First-principles data

Task: estimate the r²SCAN+rVV10 result for Cs<sub>6</sub>Tl<sub>2</sub>YTe<sub>4</sub>F<sub>23</sub> (C2/m, monoclinic).
Answer: volume 20.8 Å^3/atom

Q: What does r²SCAN+rVV10 give for Pd<sub>3</sub>Pb<sub>3</sub>Bi<sub>4</sub> (Immm, orthorhombic) (no spin)?
A: The volume is 26.4 Å^3/atom.

Task: estimate the r²SCAN+rVV10 result for LiGaSe2 (P3m1).
Answer: volume 22.9 Å^3/atom
Experiment gives LiGaSe2 (Pna21) a volume of 22.98 Å³/atom (diffraction).

Task: estimate the r2SCAN meta-GGA result for Zr<sub>5</sub>Sn<sub>4</sub> (P6<sub>3</sub>/mcm, hexagonal).
Answer: volume 22.3 Å^3/atom

Q: What does r²SCAN+rVV10 give for LiBaAl3N4 (Cm)?
A: The volume is 11.9 Å^3/atom.

Q: What does r2SCAN meta-GGA give for Li<sub>2</sub>ZnMo<sub>2</sub>O<sub>8</sub> (R3, rhombohedral)?
A: The volume is 15.1 Å^3/atom.

Q: What does r²SCAN+rVV10 give for SnSbTeSI (R-3m)?
A: The volume is 31.4 Å^3/atom.

Task: estimate the r2SCAN meta-GGA result for TiNi<sub>2</sub>Hg (Pmma, orthorhombic).
Answer: volume 14.1 Å^3/atom

Q: What does r²SCAN+U give for BaRuO3 (Pna21)?
A: The volume is 15.1 Å^3/atom.
Experimentally, BaRuO3 (R-3m) has a volume of 13.78 Å³/atom (diffraction).

Q: What does r2SCAN meta-GGA give for Ba<sub>4</sub>Sb<sub>6</sub>O<sub>19</sub> (I23, cubic)?
A: The volume is 15.1 Å^3/atom.

Task: estimate the r2SCAN meta-GGA result for Ti<sub>6</sub>NiSb<sub>6</sub> (P-62m, hexagonal).
Answer: volume 20.7 Å^3/atom

Q: What does r²SCAN+rVV10 give for LiCa<sub>3</sub>MnMo<sub>3</sub>O<sub>16</sub> (P-4, tetragonal)?
A: The volume is 12.4 Å^3/atom.

Task: estimate the r²SCAN+rVV10 result for WAsPSe2 (P3m1).
Answer: volume 22.0 Å^3/atom

Task: estimate the r²SCAN+rVV10 result for Ti<sub>4</sub>C<sub>2</sub>Bi<sub>3</sub> (Immm, orthorhombic).
Answer: volume 19.9 Å^3/atom

Q: What does r²SCAN+rVV10 give for dibismuth trimolybdenum dodecaoxide (P-4, tetragonal)?
A: The volume is 14.2 Å^3/atom.
As measured, Bi2Mo3O12 (P21/c) has a volume of 14.13 Å³/atom (296 K, diffraction).

Task: estimate the r²SCAN+rVV10 result for In<sub>7</sub>P<sub>5</sub>Te<sub>3</sub> (R3m, rhombohedral).
Answer: volume 28.6 Å^3/atom